Computed values

PBE gives HgGa2S4 (space group I-4) (on the lattice of HgGa2Se4) (remark: without LO-TO splitting) a highest-frequency Γ mode without LO–TO splitting of 302 1/cm. PET-OMat-S (machine-learned potential) gives HfZr2TiO8 (space group C222) (-3% biaxial strain in the (001) plane, other dimensions held) an elastic strain energy of 30.08 meV/atom and a mean in-plane stress σ∥ (positive = tensile) of -12.33 GPa. PBEsol gives ordered Mg₀.₂₅Zn₀.₇₅O (space group P3m1, no. 156) a calculated VBM–CBM gap of 1.07 eV. As measured, Mg0.25Zn0.75O (alloy, P63mc) has a band gap of 3.83 eV (film, optical absorption). PBE gives HfMo₂N₆W₃ (space group P3̄m1, no. 164) (+2% biaxial strain parallel to (0001)) a calculated VBM–CBM gap of 0.00 eV. PBEsol gives ordered CaCd₃Si₀.₅Ge₀.₅ (space group P4mm, no. 99) (uniaxial strain ε = -2.4% along [001]) a mean transverse strain ε_trans of 0.864 %. PBE gives CaF2-type chromium dioxide a formation energy of -1.61 eV atom⁻¹. Experiment gives CrO2 (P42/mnm) a formation enthalpy of -598 kJ/mol (298 K). PBE gives Co₂GeMn (space group Fm3̄m, no. 225) a density of states within about 0.2 eV of the Fermi energy of 0.328 states/eV per atom, a Fermi-surface average of vF of 5.036 10⁵ m/s, a spin polarisation in the vicinity of the Fermi level of 95.82 % and a maximum site-projected spin moment of 3.043 μ_B. In the lab, Co2GeMn (Fm-3m) shows an ordered moment of 3.25 μB (for Mn, XMCD). r2SCAN+D3(BJ) gives LuS₂Se₂Ta (space group Pm, no. 6) (fixed InTaS₂Se₂ cell) a calculated VBM–CBM gap of 0.00 eV. PBEsol predicts that a 2D form of HSbSe₂Sr has a vertical distance between the top and bottom atoms of 10.94 Å, a unit-cell edge length a of 4.057 Å and an avg. NN distance at the H site (4 neighbors) of 2.473 Å. r2SCAN+SOC predicts that As₂P₂Zn₄Zr (space group P4/mmm, no. 123) has a formation energy of -0.39 eV atom⁻¹. r2SCAN gives RuCoAl2 (space group P4/mmm) (-1.6% biaxial strain in the (001) plane) a density of states within about 0.2 eV of the Fermi energy of 0.429 states/eV per atom, a Fermi-surface average of vF of 4.970 10⁵ m/s, an elastic strain energy of 7.760 meV/atom and a mean in-plane stress σ∥ (positive = tensile) of -6.080 GPa. LDA predicts that ordered Ge₀.₃Si₀.₇ (space group Cm, no. 8) (+2% biaxial strain parallel to (100)) has a calculated minimum direct band gap of 0.800 eV. PBEsol predicts that HfN₆Zr₅ (space group C2/m, no. 12) (+0.75% biaxial strain parallel to (010)) has an average volume per atom of 11.8 Å³ per atom. PBE gives a 2D form of ordered W₀.₅Mo₀.₅Te₂ (strained +0.8% along both in-plane axes) (remark: doubtful: the k-points may have missed a band edge, or a crossing of bands) an E_vac − E_VBM of 4.78 eV. GFN1-xTB (tight binding) gives Al₂As₃Ga₄P₃ (space group P1, no. 1) (uniaxial strain ε = -1% along [010]) an elastic strain energy of 0.551 meV/atom and a uniaxial stress (+ tensile, − compressive) of -0.826 GPa. GLLB-SC predicts that vacancy-ordered double perovskite rubidium hexabromostannate (space group Fm3̄m, no. 225) (under biaxial strain of +1% in the (110) plane, other dimensions fixed) has an electron effective mass m* of 0.49 m₀.